Simulation summary

crystal & space group & system & theory & theoretical direct band gap [eV] & measured \\
\hline
ZrSi5C6 & #156 & - & HSE06@PBE & 1.467 & - \\
MgZnCo4O8 & F-43m & - & TPSS & 1.085 & - \\
NiO & #131 & - & HSE06 & 2.299 & NiO (R-3m): band gap = 4.0 eV (powder, O K-edge x-ray emission and absorption) \\
CdSnSe2 & - & ultrathin sheet, uniaxial ε = +0.75% along the shortest lattice translation & r²SCAN & 2.003 & - \\
Ba3PBi & #187 & - & AM05 & 0.699 & - \\
high quartz (SiO2) & - & +1% [1-100] uniaxial strain & PBE+D3(BJ) & 5.890 & unstrained SiO2 (P42/mnm): optical gap = 8.75 eV (single crystal, 290 K, optical absorption threshold) \\
Zn2SSe & #156 & - & rVV10 & 1.153 & - \\
tetragonal TiBaO3 & - & - & HSE06 & 3.614 & smallest direct gap = 3.05 eV (298 K, optical absorption) \\
α-quartz-type GaAsO4 & #152 & +1.6% (10-10) biaxial strain & PBE & 3.357 & - \\
GeZrTi2O8 & #119 & - & AM05 & 1.804 & - \\
Ti2CO2 & #119 & under an applied pressure of 8 GPa & B3LYP & 2.139 & - \\
SiGe & #8 & - & HSE06@PBE & 1.221 & - \\
YTeCl & #186 & at the lattice parameters of BiTeCl & LDA & 1.978 & - \\
AlB3P4 & #38 & - & optB86b-vdW & 0.729 & - \\
WO3 & Pm-3m & +1.6% uniaxial strain along [001], other dimensions held & PBE0@PBE & 3.757 & unstrained WO3 (P21/c): smallest direct gap = 3.5 eV (direct optical gap, photoelectrochemical) \\
CuLiI2 & #31 & - & HSEsol & 3.383 & - \\